DFT results

We ran r2SCAN on Mg2GeHfO6 in Cc, No. 9 and found that its average volume per atom is 13 A^3/atom.
As measured, unstrained BaSnO3 (Pm-3m) has a volume of 13.87 Å³/atom (diffraction). We ran PBE on cubic BaSnO3 ((110) in-plane biaxial strain of -2.4%) and found that its average volume per atom is 14 A^3/atom.
We ran PBEsol on InGaS3 in C2/m and found that its average volume per atom is 22 A^3/atom.
When HfZrGe2O8 in C222, No. 21 is calculated with PBEsol, the average volume per atom is 13 A^3/atom.
When Ba3SrTaNbSe9 in P3m1, No. 156 is calculated with PBEsol, the average volume per atom is 30 A^3/atom.
We ran PET-MAD-S 1.6 (machine-learned potential) on CoZnAsBr in R3m, No. 160 ((0001) in-plane biaxial strain of +2.4%) and found that its average volume per atom is 21 A^3/atom.
We ran PBEsol on Sn2AlBiO6 in Fm-3m and found that its average volume per atom is 13 A^3/atom.
When ordered Ge0.5Si0.5O2 in C2, No. 5 ((001) in-plane biaxial strain of +1.5%) is calculated with PBE, the average volume per atom is 17 A^3/atom.
Measurements on CdSe (P63mc) find a volume of 28.05 Å³/atom (diffraction). When wurtzite CdSe is calculated with r2SCAN, the average volume per atom is 29 A^3/atom.
When ordered AlP0.2As0.8 in I-4, No. 82 ((001) in-plane biaxial strain of -4.5%) is calculated with PBEsol, the average volume per atom is 21 A^3/atom.
We ran PET-OMAD-S (machine-learned potential) on tetragonal W5Si3 (under uniaxial strain of -1% in the [001] direction) and found that its average volume per atom is 14 A^3/atom.
As measured, InSb (F-43m) has a volume of 34.12 Å³/atom (diffraction). We ran PBEsol+D3(BJ) on wurtzite InSb in P63mc and found that its average volume per atom is 33 A^3/atom.
We ran GFN1-xTB (tight binding) on NbSi6C5Ge2 in R3m, No. 160 and found that its average volume per atom is 15 A^3/atom.
We ran r2SCAN on TaTiN2 in Imm2, No. 44 and found that its average volume per atom is 10 A^3/atom.
We ran PET-OMat-S (machine-learned potential) on Ni3Cu3Al2 in P-4m2, No. 115 ((110) in-plane biaxial strain of -1%) and found that its average volume per atom is 12 A^3/atom.
When TiTaAl4 in Amm2, No. 38 (under uniaxial strain of -1% in the [010] direction) is calculated with PBEsol, the average volume per atom is 16 A^3/atom.
In the lab, unstrained CuBr (F-43m) shows a volume of 23.09 Å³/atom (diffraction). When gamma-CuBr ((001) in-plane biaxial strain of +3%) is calculated with GFN1-xTB (tight binding), the average volume per atom is 25 A^3/atom.
When Li3Mn2NiO6 in C2/m, No. 12 is calculated with PBE+U, the average volume per atom is 9 A^3/atom.
We ran PBEsol on Na2CaOF2 in P4/mmm, No. 123 ((001) in-plane biaxial strain of +0.5%) and found that its average volume per atom is 17 A^3/atom.
We ran PBEsol on TiTaNbC3 in P-3m1, No. 164 (ordered P-3m1 structure with 33% unlike-atom pairs) and found that its average volume per atom is 11 A^3/atom.
We ran PET-OMat-S (machine-learned potential) on L21 Ni2ZnGe (pressurized to 3 GPa) and found that its average volume per atom is 12 A^3/atom.
When Ba2SrTi3O9 in Pm, No. 6 is calculated with rigid-ion Morse (force field) (remark: doubtful), the average volume per atom is 13 A^3/atom.
Measurements on Ta3AlC2 (P63/mmc) find a volume of 13.18 Å³/atom (293 K, diffraction). We ran r2SCAN on Ta3AlC2 in P6_3/mmc, No. 194 and found that its average volume per atom is 13 A^3/atom.
We ran PBE on FeSi-type RuSi (under uniaxial strain of -3% in the [111] direction) and found that its average volume per atom is 13 A^3/atom.
Measurements on Sc2Te3 (Fddd) find a volume of 29.41 Å³/atom (298 K, diffraction). When Sc2Te3 in R-3m is calculated with LDA, the average volume per atom is 27 A^3/atom.
Measurements on Cs (Im-3m) find a volume of 110.45 Å³/atom (5 K, diffraction). When Cs in Im-3m, No. 229 is calculated with PBE, the average volume per atom is 117 A^3/atom.
When Pb2MnV6O18 in R3 is calculated with PBE+U, the average volume per atom is 13 A^3/atom.
Experiment gives unstrained PbSe (Fm-3m) a volume of 28.67 Å³/atom (298 K, diffraction). We ran PET-OMat-S (machine-learned potential) on rock salt PbSe ((110) in-plane biaxial strain of -0.8%) and found that its average volume per atom is 30 A^3/atom.
When ordered CdS0.625Se0.375 in Pm, No. 6 (under uniaxial strain of -0.5% in the [001] direction) is calculated with Stillinger-Weber (force field), the average volume per atom is 26 A^3/atom.
We ran LDA on ZrNb3O8 in Cmmm, No. 65 and found that its average volume per atom is 12 A^3/atom.
We ran PBEsol on normal spinel Mg2TiO4 in Fd-3m (at 10 GPa) and found that its average volume per atom is 10 A^3/atom.
In the lab, Si3N4 (P63/m) at ambient pressure shows a volume of 10.42 Å³/atom (diffraction). When gamma-Si3N4 in Fd-3m (at 6 GPa) is calculated with PBEsol, the average volume per atom is 8 A^3/atom.